Calculations on MoSi2 (102) (space group I4/mmm) (outer planes as cut: Si/Si/Mo/Si at depths of 0.0/0.4/0.8/1.2 Å, axes: 3.2 × 3.2 × 7.9 Å) with optB88-vdW//rev-vdW-DF2 (remark: not checked against measurements) yield a work function φ of 5.2 eV. In experiments on MoSi2 (I4/mmm), the work function is 4.73 eV.
Calculations on Ru (3-1-20) (space group P63/mmc) (non-reconstructed, misoriented from (10-10), terraces capped by a narrowly spaced plane pair, energetically preferred edge termination at the PBEsol level, its lowest-coordination site being Ru with 7 nearest neighbors) with r2SCAN+rVV10 on rescaled PBEsol geometries (remark: not checked against measurements; run without spin, though a magnetic state lies lower) yield a work function φ of 4.6 eV. Experimentally, Ru (hexagonal close packed, P63/mmc) has a work function of 4.71 eV.
With RPBE//rev-vdW-DF2, we obtain for ScSi (021) (space group Cmcm) (outer planes as cut: Si/Si/Sc/Sc at depths of 0.0/0.5/1.6/1.8 Å, axes: 4.0 × 9.9 × 3.7 Å) (remark: not checked against measurements) a work function φ of 4.8 eV.
Calculations on the (110) surface of Mo3Si (space group Pm-3n) (outer planes as cut: Mo2/Si2/Mo2/Mo2 at depths of 0.0/0.9/1.7/2.6 Å) with RPBE//rev-vdW-DF2 (remark: not checked against measurements) yield a work function φ of 3.8 eV.
Calculations on WAl5 (10-12) (space group P6322) (outer planes as cut: Al2/AlW/Al2/AlW at depths of 0.0/0.5/1.0/1.5 Å) with rev-vdW-DF2 (remark: not checked against measurements) yield a work function φ of 4.3 eV.
Calculations on the (100) surface of IrSi (space group Pnma) (outer planes as cut: Si/Si/Ir2/Si at depths of 0.0/0.7/1.8/2.8 Å, axes: 5.6 × 3.3 × 6.3 Å) with r2SCAN+rVV10//rev-vdW-DF2 (remark: not checked against measurements) yield a work function φ of 4.8 eV. In the lab, IrSi (Pnma) shows a work function of 5.08 eV (photoemission in UHV).
With PBEsol, we obtain for Ir(111) a work function φ of 5.6 eV.
With PBEsol, we obtain for W (110) (space group Im-3m) (no reconstruction) (remark: not checked against measurements) a work function φ of 4.9 eV. Experimentally, it has a work function of 5.1 eV (single crystal, (110) face, relative to W foil reference taken as 4.55 eV).
With optB88-vdW//rev-vdW-DF2, we obtain for the (112) surface of ZrAl3 (space group I4/mmm) (outer planes as cut: Al2/Zr/Al/Al2 at depths of 0.0/0.6/0.7/1.3 Å, axes: 4.0 × 4.0 × 17.3 Å) (remark: not checked against measurements) a work function φ of 4.3 eV. In experiments on ZrAl3 (phase not stated), the work function is 3.31 eV (1400 K, approximate).
Calculations on Al3Sc (111) (space group Pm-3m) (L12 structure, 16.5 Å slab, relaxed in the 1×1 cell, cut between atomic planes 2.36 Å apart, with Al and Sc outermost on both sides) with r2SCAN yield a work function φ of 4.4 eV.
Calculations on Rh2Si (101) (space group Pnma) (outer planes as cut: Si/Rh/Rh/Si at depths of 0.0/0.4/1.2/1.5 Å, axes: 5.5 × 3.9 × 7.4 Å) with r2SCAN+rVV10//rev-vdW-DF2 (remark: not checked against measurements) yield a work function φ of 4.7 eV.
With optB88-vdW//rev-vdW-DF2, we obtain for CoSi2 (221) (space group Fm-3m) (outer planes as cut: Co/Si2/Co/Si2 at depths of 0.0/0.4/0.9/1.3 Å) (remark: not checked against measurements) a work function φ of 4.8 eV. Measurements on CoSi2 (Fm-3m) find a work function of 4.4 eV (approximate mid-value of reported values).